Computed values

* Ti4WCo3 (P4/mmm): DFT-LDA electronic density of states near the Fermi level (within about 0.2 eV) 0.965 states/eV per atom
* Hf$_2$CoZnGe$_2$ (P3m1): DFT (PBEsol) electronic density of states near the Fermi level (within about 0.2 eV) 0.544 states/eV per atom, Hill shear modulus 73.45 GPa, Hill-averaged Young's modulus 188.9 GPa, second-order elastic constant C$_{11}$ 249.4 GPa, second-order elastic constant C$_{12}$ 114.2 GPa, second-order elastic constant C$_{13}$ 102.5 GPa
* In2B3Sb5 (R3m): DFT (PBEsol) (remark: doubtful) electronic density of states near the Fermi level (within about 0.2 eV) 0.443 states/eV per atom
* BaRh$_2$Cu$_3$ (P6/mmm): optB88-vdW electronic density of states near the Fermi level (within about 0.2 eV) 0.800 states/eV per atom
* InGa$_2$BAs$_4$ (R3m): DFT-LDA electronic density of states near the Fermi level (within about 0.2 eV) 0.036 states/eV per atom
* PdNiP (P$\bar{6}$2m), at the lattice parameters of PdNiAs: optPBE-vdW electronic density of states near the Fermi level (within about 0.2 eV) 0.712 states/eV per atom
* CuAlTe2 (R3m): DFT (PBEsol) electronic density of states near the Fermi level (within about 0.2 eV) 0.095 states/eV per atom, Hill shear modulus 20.67 GPa, Hill-averaged Young's modulus 55.17 GPa, second-order elastic constant C$_{11}$ 87.87 GPa, second-order elastic constant C$_{12}$ 49.74 GPa, second-order elastic constant C$_{13}$ 31.88 GPa
* YCdGa (P6$_3$mc), 4 GPa: hybrid DFT (HSE06) electronic density of states near the Fermi level (within about 0.2 eV) 0.113 states/eV per atom
* HfMo$_2$N$_2$ (Immm), at the lattice parameters of HfTi$_2$N$_2$: DFT (r2SCAN) electronic density of states near the Fermi level (within about 0.2 eV) 0.415 states/eV per atom, unscreened plasma energy averaged over polarisation directions 3.693 eV, directionally averaged resistivity–mean free path product 15.37 10⁻¹⁶ Ω m²
* Sn$_2$Ge$_3$C (P3m1): hybrid DFT (HSE06) electronic density of states near the Fermi level (within about 0.2 eV) 0.090 states/eV per atom, Hill shear modulus 45.70 GPa, Hill-averaged Young's modulus 113.8 GPa, second-order elastic constant C$_{11}$ 133.8 GPa, second-order elastic constant C$_{12}$ 45.80 GPa, second-order elastic constant C$_{13}$ 33.79 GPa
* Nb2Pd3 (Immm), -3% uniaxial strain along [010]: r2SCAN+SOC electronic density of states near the Fermi level (within about 0.2 eV) 0.689 states/eV per atom, energy difference ΔE with respect to the unstrained lattice 7.142 meV/atom, applied uniaxial stress (σ > 0 for tension) -4.828 GPa
* MoNb (Fd$\bar{3}$m), at the lattice parameters of TaNb: hybrid DFT (HSE06) electronic density of states near the Fermi level (within about 0.2 eV) 0.660 states/eV per atom
* MnP-type NiSi (Pnma), -1% [100] uniaxial strain: r2SCAN+rVV10 electronic density of states near the Fermi level (within about 0.2 eV) 0.228 states/eV per atom, energy difference ΔE with respect to the unstrained lattice 0.750 meV/atom, applied uniaxial stress (σ > 0 for tension) -1.971 GPa
* ZnAg$_6$Al (P$\bar{6}$m2): DFT (PBEsol) electronic density of states near the Fermi level (within about 0.2 eV) 0.312 states/eV per atom
* Hf$_2$RuRh (Fm$\bar{3}$m): DFT-LDA electronic density of states near the Fermi level (within about 0.2 eV) 0.761 states/eV per atom, mean Fermi speed 3.986 10⁵ m/s
* Cr$_2$Ir (Cmcm), +1.12% shear, axes [100] and [010]: DFT (PBEsol) electronic density of states near the Fermi level (within about 0.2 eV) 1.188 states/eV per atom, energy difference ΔE with respect to the unstrained lattice 0.733 meV/atom, tangential stress 1.717 GPa
* ZrPtSe$_2$Te$_2$ (P3m1), +0.75% [11$\bar{2}$0] uniaxial strain: rVV10 electronic density of states near the Fermi level (within about 0.2 eV) 0.235 states/eV per atom, energy difference ΔE with respect to the unstrained lattice 0.377 meV/atom, applied uniaxial stress (σ > 0 for tension) 0.627 GPa
* YTiAl (P4/nmm): DFT (PBEsol) electronic density of states near the Fermi level (within about 0.2 eV) 1.336 states/eV per atom, Hill shear modulus 26.59 GPa, Hill-averaged Young's modulus 71.21 GPa, second-order elastic constant C$_{11}$ 93.32 GPa, second-order elastic constant C$_{12}$ 74.12 GPa, second-order elastic constant C$_{13}$ 56.64 GPa
* WC-type NbN, 7.5 GPa: DFT (PBEsol) electronic density of states near the Fermi level (within about 0.2 eV) 0.124 states/eV per atom, Hill shear modulus 241.2 GPa, Hill-averaged Young's modulus 594.7 GPa, second-order elastic constant C$_{11}$ 648.0 GPa, second-order elastic constant C$_{12}$ 247.7 GPa, second-order elastic constant C$_{13}$ 172.7 GPa [expt.: NbN (hexagonal epsilon, P63/mmc) at ambient pressure: shear modulus 201 GPa (ceramic, 300 K, ultrasonic measurements); NbN (ε, hexagonal, P63/mmc) at ambient pressure: Young's modulus 483.4 GPa]
* AuAg$_3$ (I4/mmm), -2% equibiaxial strain in (001): DFT-LDA electronic density of states near the Fermi level (within about 0.2 eV) 0.262 states/eV per atom, mean Fermi speed 12.86 10⁵ m/s
* rock-salt InN (Fm-3m), +1% uniaxial strain along [111]: DFT (PBEsol) electronic density of states near the Fermi level (within about 0.2 eV) 0.026 states/eV per atom, energy difference ΔE with respect to the unstrained lattice 1.176 meV/atom, applied uniaxial stress (σ > 0 for tension) 3.013 GPa
* Ga3AlN3P (P3m1): DFT-LDA electronic density of states near the Fermi level (within about 0.2 eV) 0.057 states/eV per atom
* NbNiSi (I4/mmm), at the lattice parameters of ZrNiSi: MS2 electronic density of states near the Fermi level (within about 0.2 eV) 0.771 states/eV per atom
* TaGeAs (I4mm): DFT (r2SCAN) electronic density of states near the Fermi level (within about 0.2 eV) 0.389 states/eV per atom, mean Fermi speed 7.467 10⁵ m/s